First-principles data

NbMo2Si6 [#21] was studied in DFT-PBEsol, where its bulk modulus equals 209 GPa.

Measurements on Ru (P63/mmc) find a bulk modulus of 348 GPa (hcp, powder, 300 K, diamond-anvil cell x-ray diffraction). hexagonal close-packed elemental ruthenium was studied in DFT (LDA), where its bulk modulus equals 369 GPa.

Ba2AgAuO4 [#12] was studied in DFT-PBEsol, where its bulk modulus equals 81 GPa.

Cd4Se2STe [#65] was studied in DFT (LDA), where its bulk modulus equals 73 GPa.

Within DFT-PBEsol, CdNiC2O6 [#148] is found to have a bulk modulus of 122 GPa.

Sn2PbSi5 [Cmm2] was studied in GFN1-xTB (tight binding), where its bulk modulus equals 69 GPa.

Within MACE-MPA-0 (machine-learned potential), Ta3Ga [Pm-3n] is found to have a bulk modulus of 109 GPa.

Within hybrid DFT (HSE06), Ti2WSi2 [P4/mbm] is found to have a bulk modulus of 200 GPa.

RbNaIn2Br4 [P2/m] was studied in DFT-PBEsol, where its bulk modulus equals 19 GPa.

Within SevenNet-l3i5 (machine-learned potential), Ti3NbSi2 [#65] is found to have a bulk modulus of 137 GPa.

Within MACE-MPA-0 (machine-learned potential), Y3GaN [Pm-3m] is found to have a bulk modulus of 89 GPa.

AgCuAl2S4 [#121] was studied in DFT (LDA), where its bulk modulus equals 91 GPa.

YRu [#221] was studied in rev-vdW-DF2, where its bulk modulus equals 120 GPa.

ordered Cd0.8Hg0.2Se [#160] was studied in DFT-PBEsol, where its bulk modulus equals 52 GPa.

Within PET-MAD-S 1.6 (machine-learned potential), AgCuZnSiTe4 [I-4] is found to have a bulk modulus of 50 GPa.

TaVSn2 [#107] was studied in PET-OMAD-S (machine-learned potential), where its bulk modulus equals 97 GPa.

Y2O2ClI [#99] was studied in DFT-PBEsol, where its bulk modulus equals 31 GPa.

TaSb2N3 [#123] was studied in DFT-PBEsol, where its bulk modulus equals 142 GPa.

CsTaF6 (caesium hexafluorotantalate) [#225] was studied in DFT-PBEsol, where its bulk modulus equals 12 GPa.

Within DFT-PBEsol, MgYNiCu [#216] is found to have a bulk modulus of 85 GPa.

Pt2Zn2Sn [#164] was studied in DFT-PBEsol, where its bulk modulus equals 141 GPa.

ScSi (scandium monosilicide) [#62] was studied in DFT-PBEsol, where its bulk modulus equals 109 GPa.

Within DFT (r2SCAN), Ni2PtAu9 [#12] (remark: doubtful) is found to have a bulk modulus of 155 GPa.

NbW2CN2 [#38] was studied in DFT-PBEsol, where its bulk modulus equals 377 GPa.

Fe2Ni3Pd [#123] was studied in EAM (force field) (remark: doubtful: it relaxed to a cell whose proportions differ from the given one's by over 8%), where its bulk modulus equals 139 GPa.

MgCdZnS3 [#186] was studied in PET-OMAD-S (machine-learned potential), where its bulk modulus equals 62 GPa.

Within PET-OMat-S (machine-learned potential), NaLaSeS [C2/m] is found to have a bulk modulus of 35 GPa.

Re9CN2 [#189] was studied in PET-OMAD-S (machine-learned potential), where its bulk modulus equals 384 GPa.

EuMn2Bi2 [#164] was studied in PET-OMat-S (machine-learned potential) (remark: not the ground state), where its bulk modulus equals 27 GPa.

Ir4P4TeS3 [R3] was studied in DFT-PBEsol, where its bulk modulus equals 198 GPa.

Within hybrid DFT (HSE06), BaCu2P2 [#129] is found to have a bulk modulus of 79 GPa.

Within DFT-PBEsol, Li4AgAu3Se4 [#12] is found to have a bulk modulus of 31 GPa.